r2SCAN meta-GGA run on Mg2Zn3O5 [Imm2], Mg-site Ag, 1 in 6 finished: lattice constant a = 3.261 Å, lattice constant b = 16.45 Å, lattice constant c = 4.478 Å, mean distance from the doped site to its 4 nearest neighbours = 2.204 Å, change in volume per atom = 1.739 %
PBE+D3(BJ) run on ZrSn2SSe5 [P3m1], Sn-site Bi (site 2 of 2), 1 in 8 finished: substitution energy = 0.9 eV
DFT (PBE) run on AlN [P-6m2], sheet, 2 layers finished: theoretical smallest direct gap = 3.203 eV [measured: AlN (F-43m): smallest direct gap = 5.93 eV (film, spectroscopic ellipsometry)]
DFT-LDA run on 4H-SnS2 [P63mc], freestanding sheet, 3 layers finished: theoretical band gap = 1.1 eV [measured: bulk SnS2 (4-layer polytype, P63mc): band gap = 2.22 eV (optical absorption)]